Simulation summary

[WC] Ni1 Sn1 in P6₃/mmc, no. 194, +1.5% axial strain along [0001] at fixed cross-section (remark: without LO-TO splitting): highest Γ-point phonon frequency = 272 cm^-1
[DFT (PBEsol)] CO2 in C2, -3% biaxial strain in the (001) plane: V/N = 9 A^3/atom; vs measured: unstrained CO2 (Pa-3): volume = 14.82 Å³/atom (150 K, diffraction)
[SevenNet-0 (machine-learned potential)] Ag1 Ga1 Mg2 O4 in I4̄2m, no. 121: min. optical phonon freq. at Γ (imag. as negative) = 72.00 cm^-1
[M05-2X] Br1 Cl3 Li4 in Amm2, no. 38: calculated Eg^dir = 8.976 eV
[DFT (PBEsol)] Au8 Nb1 Ta1 in Cmmm, no. 65 (remark: doubtful: it relaxed to a cell whose proportions differ from the given one's by over 8%): bulk elastic modulus = 184 GPa
[DFT (r2SCAN)] RuWCN in I41md, on the lattice of TiWCN: DOS within ~0.2 eV of EF = 0.861 states/eV per atom
[optB86b-vdW] Mg2 N3 Ta1 in C2/c, no. 15 (remark: doubtful: it includes the strain energy of another functional's geometry): ΔEf = -1.3 eV per atom
[vdW-DF2] Mo1 Pd1 Zr2 in P4/mmm, no. 123, in the Ta₂MoPd lattice: DOS within ~0.2 eV of EF = 0.602 states/eV per atom, Fermi-surface average of vF = 3.649 10⁵ m/s